Q: What does PBEsol give for trigonal SrCd2Sb2 (#164) (remark: doubtful)?
A: The N(E) within ~0.2 eV of EF is 0.024 states/eV per atom.

Q: What does HSE06@PBE give for alpha-Li2O (-1% biaxial strain parallel to (001))?
A: The calculated VBM–CBM gap is 6.7 eV.
In the lab, unstrained Li2O (Fm-3m) shows a band gap of 8.0 eV.

Task: estimate the PET-MAD-S 1.6+D3(BJ) (machine-learned potential) result for zinc-blende AlAs (#216) (-1% biaxial strain parallel to (111)).
Answer: isotropic average of the lattice thermal conductivity tensor at room temperature 90.48 W m⁻¹ K⁻¹, phonon thermal conductivity κph in the plane normal to c at room temperature 89.91 W m⁻¹ K⁻¹, c-axis lattice thermal conductivity at room temperature 91.63 W m⁻¹ K⁻¹ and average lattice thermal conductivity of the isotopically pure crystal at room temperature 90.48 W m⁻¹ K⁻¹
Experiment gives unstrained AlAs (F-43m) a thermal conductivity of 84 W/(m K) (bulk, approximate value) and a thermal conductivity of 0.91 W/(cm K). Experiment gives unstrained AlAs (zincblende, F-43m) a thermal conductivity of 91 W/(m K) (298 K).

Task: estimate the PBEsol result for cubic KF (#225) (-1.5% biaxial strain parallel to (001)).
Answer: volume 18 A^3/atom
When unstrained KF (Fm-3m) is measured, the volume is 19.11 Å³/atom (diffraction).

Task: estimate the PBE result for tetragonal Zn3STe2 (#119).
Answer: formation energy per atom -0.5 eV/atom

Task: estimate the PBE result for zinc-blende AlP (F-43m) (at 4.5 GPa).
Answer: volume 20 A^3/atom

Task: estimate the PBEsol+D3(BJ) result for tetragonal Li2InGaTe4 (#82).
Answer: hole effective mass (harmonic mean over directions) 0.363 m0

Task: estimate the PBE result for hexagonal TiTaCo6 (#187).
Answer: volume 12 A^3/atom